compound, space group, theory, ΔE_f [eV per atom], measured
RbWSbO6, Ima2, r²SCAN, -2.08, -
Mo₆AlGe, "Pm3̄, No. 200", PBE, -0.20, -
TiNbSi, "P6̄2m, No. 189", PBE, -0.68, -
pyrite iridium disulfide, -, r²SCAN, -0.40, IrS2 (Pnma): formation enthalpy = -33 kcal/mol (298 K)
Cs5(N3)Se2, C2/c, r²SCAN, -0.82, -
NaFe₂Al₃O₉, "P3̄, No. 147", r²SCAN, -2.40, -
Heusler YCu₂In, -, r²SCAN, -0.36, -
PbLu₂Te₄, "C2/m, No. 12", r2SCAN+rVV10, -1.22, -
CsHg3Cl5, I4mm, r2SCAN+rVV10, -1.12, -
ReCoOsB2, Imm2, r²SCAN, -0.09, -
NdCr₂B₆, "Immm, No. 71", PBE, -0.53, -
ScPt₂In, "P6₃/mmc, No. 194", r²SCAN, -0.99, -
B2 OsAl, -, r²SCAN, -0.44, "formation enthalpy = -77 kJ/mol (powder, direct synthesis calorimetry)"
Cs5AuSn4, Cc, r²SCAN, -0.36, -
InZrF₇, "P2₁, No. 4", PBE, -3.15, -
FeVO3(OH), Cc, r2SCAN+U, -1.87, -